Calculated properties

Q: What does rev-vdW-DF2 give for MoW2Se6 (space group #187) (ε_biax = -1.5% in the (0001) plane)?
A: The theoretical direct band gap is 1.443 eV.

Task: estimate the HSE06 result for Zn3STe2 (space group #44).
Answer: theoretical direct band gap 2.117 eV

Task: estimate the vdW-DF-cx result for InLaRb2O4 (space group #10).
Answer: theoretical direct band gap 1.989 eV

Measurements on Xe (Fm-3m) find a band gap of 9.3 eV (exciton series limit in absorption and reflection).
Task: estimate the SCAN+rVV10 result for Xe (xenon) (space group #229).
Answer: theoretical direct band gap 6.804 eV

Task: estimate the HSE06 result for AlInLi2SSe3 (space group #1).
Answer: theoretical direct band gap 3.382 eV and harmonic mean of the directional hole effective masses 0.665 m0

Task: estimate the r2SCAN0 result for Nb2GaScO8 (space group #2).
Answer: theoretical direct band gap 6.003 eV

Task: estimate the r2SCAN+D3(BJ) result for MoW2S4Te2 (space group #156) (remark: doubtful: the gap is so narrow that the bands may be crossed or inverted).
Answer: theoretical direct band gap 0.526 eV

Task: estimate the PBE0-1/3 result for WLu6O12 (space group #148).
Answer: theoretical direct band gap 5.850 eV

Q: What does r2SCAN give for ordered Hg0.2Cd0.8S (space group #82)?
A: The theoretical direct band gap is 1.150 eV.

Task: estimate the PBEsol result for Cs2PdF3Br (space group Amm2) (-2.25% biaxial strain in the (001) plane).
Answer: theoretical direct band gap 1.554 eV

Q: What does B1WC give for Ag2SiS3 (space group #9)?
A: The theoretical direct band gap is 2.444 eV.

Task: estimate the HSE06 result for CaBiO3 (space group R-3).
Answer: theoretical direct band gap 2.144 eV and median of the optical transition energies 6.326 eV

Experimentally, YN (Fm-3m) has a smallest direct gap of 1.45 eV (powder, optical absorption edge).
Q: What does r2SCAN give for B1 yttrium nitride?
A: The theoretical direct band gap is 1.003 eV.

Task: estimate the PBEsol result for TiSSe (space group #24) (uniaxial strain ε = +2% along [010]).
Answer: theoretical direct band gap 1.449 eV

Measurements on Al2Te3 (hexagonal, P63mc) find a band gap of 2.2 eV.
Q: What does PBEsol give for Al2Te3 (aluminum telluride) (space group #109)?
A: The theoretical direct band gap is 1.836 eV.

Q: What does HSE06 give for Cd3MgS3Te (space group #156)?
A: The theoretical direct band gap is 0.870 eV.

Task: estimate the LAK result for Cu2RbCsSSe (space group #38).
Answer: theoretical direct band gap 1.755 eV

Task: estimate the rVV10 result for C6HF5O (space group #9) (uniaxial strain ε = -2% along [100]).
Answer: theoretical direct band gap 2.678 eV

Task: estimate the HSE06+D3(BJ) result for CH4As2Te (space group #14).
Answer: theoretical direct band gap 1.869 eV and harmonic mean of the directional hole effective masses 3.121 m0

Task: estimate the EV93 result for SnPt2S3Se3 (space group P3m1) (-1.6% biaxial strain in the (0001) plane).
Answer: theoretical direct band gap 1.128 eV

Task: estimate the MS2 result for Lu2Sr2O5 (space group #123).
Answer: theoretical direct band gap 2.426 eV

Task: estimate the HSE06+D3(BJ) result for C4H6Cl10Si4 (space group P-1) (at 8 GPa).
Answer: theoretical direct band gap 6.111 eV and harmonic mean of the directional hole effective masses 1.551 m0

Q: What does DD-r2SCANH give for C2H6Zn (space group #14)?
A: The theoretical direct band gap is 7.109 eV.

In the lab, BaNb2O6 (C2221) shows a band gap of 3.77 eV (powder, diffuse reflectance).
Q: What does HSE06 give for BaNb2O6 (space group Pmma)?
A: The theoretical direct band gap is 3.838 eV.

Q: What does HSE06 give for Pb4GeTe5 (space group #79)?
A: The theoretical direct band gap is 1.299 eV.

Q: What does LDA give for Al2Ga2B3P7 (space group #160)?
A: The theoretical direct band gap is 0.803 eV.

Q: What does HSE06 give for BiScNa2Se2S2 (space group #10) (ε_biax = +1.5% in the (001) plane)?
A: The theoretical direct band gap is 2.662 eV, the median of the optical transition energies is 5.197 eV, the E_strain is 3.287 meV atom⁻¹ and the mean biaxial stress (tension positive) is 1.595 GPa.

Task: estimate the HSE06+D3 result for C6H9N3S2 (space group #4).
Answer: theoretical direct band gap 2.864 eV

Q: What does HSE06+D3 give for C6H11NSe5 (space group P1) (at 8 GPa)?
A: The theoretical direct band gap is 2.055 eV.

Q: What does r2SCAN give for Ca3MgMo4O16 (space group C2) (+3% shear strain between [001] and [010])?
A: The theoretical direct band gap is 3.238 eV.

Q: What does MS0 give for Ge2H6O2S (space group #63) (uniaxial strain ε = -0.75% along [010])?
A: The theoretical direct band gap is 3.698 eV.

As measured, PtS (P42/mmc) has an optical gap of 1.4 eV (at an unstated temperature, by diffuse reflectance).
Task: estimate the HSE06 result for cooperite (platinum(II) sulfide).
Answer: theoretical direct band gap 1.712 eV